DFT results

RuY [P6_3/mmc]
functional: HSE03
average volume per atom: 23 Å³/atom

La2SrSe2F4 [I4/mmm]
functional: GGA-PBEsol
remark: doubtful
static relative permittivity: 15

Mg4As2O [I4/mmm]
functional: DFT-LDA
elastic stiffness coefficient c33: 150.5 GPa
elastic stiffness coefficient c44: 47.67 GPa
νH: 0.245
longitudinal wave velocity of the polycrystalline aggregate: 6.257 km s⁻¹
shear sound speed (polycrystalline): 3.636 km s⁻¹
θD from elastic constants: 477.9 K

HfO2 [P4_2/nmc], under 2.5 GPa pressure
functional: GGA-PBEsol
average volume per atom: 11 Å³/atom
experiment: HfO2 (P21/c) at ambient pressure: volume 11.53 Å³/atom (diffraction)

NaLiAg2HfS4 [P-42m], +1% biaxial strain in the (001) plane
functional: r²SCAN
total energy per atom referenced to zero strain: 1.105 meV atom⁻¹
half-trace of the in-plane stress tensor (compression negative): 0.703 GPa

HfTi2C [Cmmm]
functional: GGA-PBEsol
bulk resistivity at room temperature: 29 micro-ohm cm

RhIrHf2 [Fm-3m]
functional: HSEsol+SOC
N(E) within ~0.2 eV of EF: 0.588 states/eV per atom
mean Fermi speed: 5.690 10⁵ m/s

Ge2BiSbSe5 [Cm]
functional: MGGAC
CBM effective mass: 0.17 mₑ

Rh3Cu [I4/mmm]
functional: PET-OMAD-S (machine-learned potential)
Hill shear modulus: 118.6 GPa
Young's modulus (Voigt–Reuss–Hill average): 308.2 GPa
elastic stiffness coefficient c11: 362.7 GPa
elastic stiffness coefficient c12: 205.7 GPa
elastic stiffness coefficient c13: 195.4 GPa
elastic stiffness coefficient c33: 378.2 GPa

BaMgPd2 [R-3m]
functional: HSE
N(E) within ~0.2 eV of EF: 0.338 states/eV per atom
mean Fermi speed: 6.784 10⁵ m/s
Hill shear modulus: 19.92 GPa
Young's modulus (Voigt–Reuss–Hill average): 51.46 GPa
elastic stiffness coefficient c11: 77.16 GPa
elastic stiffness coefficient c12: 28.69 GPa

Al2InP3 [Imm2], under 1 GPa pressure
functional: HSE
calculated minimum direct energy gap: 2.331 eV

Al4V4Nb3Ta [Pmm2]
functional: GGA-PBEsol
formation enthalpy: -0.2 eV atom⁻¹

BiGa4Sb3 [I4mm]
functional: rVV10
N(E) within ~0.2 eV of EF: 0.356 states/eV per atom
Hill shear modulus: 8.63 GPa
Young's modulus (Voigt–Reuss–Hill average): 23.68 GPa
elastic stiffness coefficient c11: 53.24 GPa
elastic stiffness coefficient c12: 37.00 GPa
elastic stiffness coefficient c13: 29.78 GPa

IrKS2 [R3m]
functional: optB88-vdW
calculated band gap: 1.2 eV

NiMoO3 [R-3], -1% biaxial strain in the (0001) plane
functional: PBEsol+DMFT
largest persistent d-electron local moment in the paramagnet: 1.710 μ_B
maximum equal-time d-shell moment: 1.829 μ_B

PtSn2Hf2S10 [P-3m1]
functional: LAK
calculated band gap: 1.3 eV